{"compound": "cubic aluminium phosphide", "method": "DFT-PBE", "volume per atom [Å^3/atom]": 20.9}
{"compound": "B2 CaPd", "method": "DFT-r2SCAN", "volume per atom [Å^3/atom]": 21.5}
{"compound": "barium metal (Ba)", "space_group": "I4/mmm, tetragonal", "method": "PET-MAD-S 1.6 (machine-learned potential)", "volume per atom [Å^3/atom]": 63.0, "measured": "Ba (Im-3m): volume = 63.44 Å³/atom (300 K, diffraction)"}
{"compound": "B3 zinc(II) oxide", "method": "CHGNet 0.3.0 (machine-learned potential)", "volume per atom [Å^3/atom]": 12.4, "measured": "ZnO (P63mc): volume = 11.80 Å³/atom (diffraction)"}
{"compound": "lithium arsenide (Li3As)", "space_group": "P63/mmc, hexagonal", "method": "DFT-PBEsol", "volume per atom [Å^3/atom]": 15.7, "measured": "volume = 16.27 Å³/atom (diffraction)"}
{"compound": "WRe", "space_group": "Pm-3m, cubic", "method": "DFT-PBEsol", "volume per atom [Å^3/atom]": 15.2}
{"compound": "hcp magnesium metal", "method": "DFT-PBEsol", "volume per atom [Å^3/atom]": 22.5, "measured": "volume = 23.79 Å³/atom (diffraction)"}
{"compound": "hcp rhenium", "method": "DFT-PBEsol", "volume per atom [Å^3/atom]": 14.6, "measured": "volume = 14.71 Å³/atom (diffraction)"}
{"compound": "VNbC2", "space_group": "P-6m2, hexagonal", "method": "PET-OMat-S (machine-learned potential)", "volume per atom [Å^3/atom]": 12.2}
{"compound": "2H delafossite copper indium oxide", "method": "DFT-PBEsol", "volume per atom [Å^3/atom]": 13.7, "measured": "CuInO2 (R-3m): volume = 13.60 Å³/atom (diffraction)"}
{"compound": "Heusler NbRu2Al", "system": "at 3 GPa", "method": "DFT-PBEsol", "volume per atom [Å^3/atom]": 14.2, "measured": "NbRu2Al (Fm-3m) at ambient pressure: volume = 14.43 Å³/atom (diffraction)"}
{"compound": "cubic cobalt diselenide", "space_group": "Pa-3, cubic", "method": "DFT-PBEsol", "volume per atom [Å^3/atom]": 15.7, "measured": "volume = 16.76 Å³/atom (diffraction)"}
{"compound": "KS3Br", "space_group": "R3m, rhombohedral", "method": "DFT-PBE", "volume per atom [Å^3/atom]": 33.7}
{"compound": "cubic BAs", "space_group": "F-43m", "system": "at 3 GPa", "method": "DFT-r2SCAN", "volume per atom [Å^3/atom]": 13.4, "measured": "BAs (F-43m) at ambient pressure: volume = 13.63 Å³/atom (diffraction)"}
{"compound": "AlB2-type vanadium diboride", "space_group": "P6/mmm, hexagonal", "method": "DFT-PBE", "volume per atom [Å^3/atom]": 7.8, "measured": "volume = 7.82 Å³/atom (diffraction)"}
{"compound": "ZrHf2C3", "space_group": "P-3m1, trigonal", "method": "DFT-r2SCAN", "volume per atom [Å^3/atom]": 12.7}